First-principles data

Task: estimate the rev-vdW-DF2 result for AlIn5Ga2Te4Se4 (Pm).
Answer: ΔEf -0.38 eV atom⁻¹

Q: What does r2SCAN give for CoNiPtSi3 (Pm)?
A: The atomic volume is 12.3 A^3/atom.

Task: estimate the MACE-MPA-0 (machine-learned potential) result for cubic Cu2LiSi (Fm-3m, no. 225).
Answer: atomic volume 11.9 A^3/atom
Measurements on it find a volume of 12.04 Å³/atom (diffraction).

Q: What does r2SCAN+rVV10 give for Ru substituting for Rh in La6RhCo (R-3) (1 in 4)?
A: The ΔE_sub is 0.74 eV.

Q: What does r2SCAN give for a Te dopant on a Cl site (TeCl) (site 1 of 2) in tetragonal AuFrCl3 (I4/mmm, no. 139) (site fraction 1/24)?
A: The total spin magnetic moment of the cell is 1 Bohr magnetons and the largest on-site spin moment is 0.476 Bohr magnetons.

Task: estimate the PBEsol result for trigonal AlB3P2As2 (P3m1, no. 156).
Answer: DOS near EF (about ±0.4 eV) 0.207 states/eV per atom

Q: What does r2SCAN give for Ti4InSbN2 (P-6m2)?
A: The atomic volume is 14.5 A^3/atom.

Task: estimate the LDA result for monoclinic In6PSb5 (C2, no. 5) (remark: doubtful: it includes the strain energy of another functional's geometry).
Answer: ΔEf -0.10 eV atom⁻¹